DFT results

| compound | symmetry | case | method | volume [Å^3/atom] | experiment |
|---|---|---|---|---|---|
| Sn₂CuNiCo | P3m1 | -2% (11-20) biaxial strain | HISS | 15 | - |
| ZrRb₂Cl₂I₄ | C2/m | +1.5% (001) biaxial strain | HSE06 | 42 | - |
| YAlPAs | R3m | - | HSE06 | 27 | - |
| TiSi₃C₄ | Amm2 | +2% (001) biaxial strain | mBEEF | 11 | - |
| Ti₂HfMg₃N₆ | C2/m | - | HSE06 | 10 | - |
| α-HgS | - | +1% (0001) biaxial strain | PET-OMAD-S+D3(BJ) (machine-learned potential) | 22 | unstrained HgS (P3221): volume 23.55 Å³/atom (diffraction) |
| TaBiO₄ | I4₁/amd | - | HSE06 | 16 | TaBiO4 (Pnna): volume 13.72 Å³/atom (diffraction) |
| BiVO4 | C2/m | - | SevenNet-l3i5 (machine-learned potential) | 17 | BiVO4 (Pbcn): volume 13.51 Å³/atom (diffraction) |